Benchmark for C5H12BrNO (P21/m)

### Volume
| source | value | notes |
|---|---|---|
| r2SCAN+rVV10 | 9.49 Å³/atom | calculated |
| lab | 10.03 Å³/atom | 293 K, diffraction |